Computed values

* rhombohedral Mg₂BiN [#166], neutral bismuth self-interstitial, 28-atom cell, from the pure elements: WC (remark: doubtful: it includes the strain energy of another functional's geometry) formation energy E_f 5.76 eV
* triclinic ordered CdSi₀.₅Ge₀.₅P₁.₅As₀.₅ [#1]: DFT-PBEsol formation energy -0.12 eV per atom
* (100) tetragonal UCu₂Ge₂ surface [#139], 4.0 Å film: DFT-PBEsol average DOS within approximately ±0.2 eV of the Fermi level 1.535 states/eV per atom, DOS spin polarization near EF 76.14 %, highest spin magnetic moment among all atomic sites 2.258 μB
* tetragonal Ti₂IrCo₂PtAl₂ [#115], neutral cobalt antisite on the aluminum site, 32-atom cell, from the pure elements: DFT-r2SCAN (remark: doubtful) formation energy E_f 2.06 eV
* (112̄0) trigonal Hf₂ZrC₂N surface [#156], 4.9 Å film: r2SCAN+SOC (remark: doubtful: it includes the strain energy of another functional's geometry) surface energy per unit area 3.70 J m-2
* rhombohedral Zr₂InC [#166]: DFT-r2SCAN lattice parameter a 3.362 Å, lattice parameter c 22.52 Å
* (001) orthorhombic Mn₃P surface [#63], 8.6 Å film: DFT (LDA) (remark: not the ground state; doubtful) total magnetic moment per atom 1.35 μB per atom
* tetragonal ordered Mg₀.₆₂₅Cd₀.₃₇₅S [#81], copper at the cadmium position (site 1 of 2), 1 in 6: DFT-r2SCAN net magnetic moment of the simulation cell (spin only) 1 μB, highest spin magnetic moment among all atomic sites 0.417 μB
* Li4YLu3Pt4Ge4 [P-43m]: DFT-r2SCAN formation energy -0.91 eV per atom
* trigonal Ti₃Ta₄VC₄ [#156], hafnium at the titanium position (site 1 of 3), 1 in 12: PET-OMAD-S (machine-learned potential) substitutional energy 0.22 eV
* corundum-type Ga₂O₃: DFT-r2SCAN formation energy -2.07 eV per atom [observed: Ga2O3 (C2/m): formation enthalpy = -256 kcal/mol]
* orthorhombic Cu₃PS₄ [#31]: r2SCAN+D3(BJ) computed width of the largest electronic gap close to EF 1.387 eV, computed occupied-unoccupied gap 1.387 eV
* tetragonal RuIrO₄ [#109]: SevenNet-0 (machine-learned potential) c44 54.80 GPa, Poisson's ratio (Voigt–Reuss–Hill average) 0.386, longitudinal wave velocity of the polycrystalline aggregate 5.907 km/s, polycrystalline transverse sound velocity 2.546 km/s, Debye temperature ΘD from the average sound velocity 386.4 K
* orthorhombic Y₃GaS₆ [#36], tin at the gallium position, 1 in 4: TM net magnetic moment of the simulation cell (spin only) 1 μB, highest spin magnetic moment among all atomic sites 0.195 μB
* FeZn2 [I41/amd], (001) surface, 10.9 Å film: DFT-r2SCAN average DOS within approximately ±0.2 eV of the Fermi level 0.485 states/eV per atom, DOS spin polarization near EF -29.03 %, highest spin magnetic moment among all atomic sites 2.927 μB
* monoclinic Sn₂OF₂ [#12], neutral vacant oxygen site, 30-atom cell, from the pure elements: MACE-MPA-0 (machine-learned potential) (remark: doubtful: it includes the strain energy of another functional's geometry) formation energy E_f 4.03 eV
* rhombohedral Ga₇Te₁₀ [#155]: DFT-r2SCAN lattice parameter a 14.58 Å, lattice parameter c 18.03 Å [observed: a = 14.323, c = 17.855 Å (diffraction)]
* tetragonal La₂Ir₃RhSi₄ [#115]: DFT-HSE06 average DOS within approximately ±0.4 eV of the Fermi level 0.276 states/eV per atom
* cubic Hf₃N₄, palladium at the hafnium position, 8.33% Pd: DFT-PBEsol lattice parameter a 6.663 Å, mean distance between the dopant and its 8 nearest neighbours 2.374 Å, volumetric strain based on volume per atom 0.522 %
* (100) orthorhombic CaInClBr₂ surface [#63], 8.5 Å film: HISS ionization energy 6.37 eV
* trigonal SrScPt₂Ga₂ [#164]: r2SCAN+SOC average DOS within approximately ±0.2 eV of the Fermi level 0.494 states/eV per atom
* Mg2AuSn [P4/mmm], Ag substituting for Au, 1 in 8: DFT-r2SCAN lattice parameter a 3.335 Å, lattice parameter c 7.393 Å, mean distance between the dopant and its 8 nearest neighbours 2.871 Å, volumetric strain based on volume per atom -0.398 %
* tetragonal Li₂O [#136]: TASK computed lowest direct bandgap 5.675 eV
* trigonal Sr₂NH [#164]: DFT-PBEsol Γ-point frequency of the computational cell's topmost phonon branch 708.5 cm-1